[hybrid DFT (HSE06)] HoAu2 in I4/mmm, (001) surface, 9.0 Å film: electron spin polarization in an energy window around EF = 1.92 %, maximum site-projected spin moment = 4.073 μB
[hybrid DFT (HSE06)] In2Ga2Al3Sb7 in Imm2, neutral Sb-on-In antisite, 28-atom cell, from the pure elements: energy of formation = 1.81 eV
[HLE17] Mg₈O₂AsS₅ in Cc, middle pair: M_tot per cell = 1.995 μB, maximum site-projected spin moment = 0.405 μB
[PET-OMat-S (machine-learned potential)] Au₂Zn₂In in P4/mbm (remark: without LO-TO splitting): highest Γ-point phonon frequency = 164 cm^-1
[DFT (r2SCAN)] MgAg₂TiS₄(100) in I4̄, 11.3-Å-thick slab: surface energy σ = 0.54 J m⁻²
[hybrid DFT (HSE06)] YbRu₂Si₂ in I4/mmm, neutral silicon-site vacancy, simulation box of 25 atoms: density of states within about 0.4 eV of the Fermi energy = 0.667 states/eV per atom
[DFT (r2SCAN)] HfPt₆Ag in P4/mmm, neutral silver antisite on the platinum site (next to 2 Ag, 2 Hf and 8 Pt), 32-atom host supercell, chemical potentials taken from the elemental phases: energy of formation = 0.57 eV
[vdW-DF-C09] Co₃Al₂B₂(100) in Cmmm, 7.3-Å-thick slab (remark: doubtful: the cell's symmetry or starting geometry may have kept it from a lower structure): work function φ = 4.65 eV
[hybrid DFT (HSE06)] La₂NiAgZn(001) in P2₁/m, 6.9-Å-thick slab: work function φ = 2.82 eV
[hybrid DFT (HSE06)] shcherbinaite (V₂O₅), (100) surface, 5.3-Å-thick slab: computed direct band gap = 4.397 eV; vs experiment: bulk V2O5 (Pmmn): smallest direct gap = 2.3 eV (powder, diffuse reflectance)
[hybrid DFT (HSE06)] In₅GaSb₆ in P2, neutral indium-site vacancy (site 3 of 3), 24-atom host supercell, chemical potentials taken from the elemental phases (remark: doubtful: it includes the strain energy of another functional's geometry): energy of formation = 3.14 eV
[HSE03] NbCoGe in Pnma, (001) surface, 10.6 Å film (remark: doubtful: it includes the strain energy of another functional's geometry): surface energy σ = 3.02 J m⁻²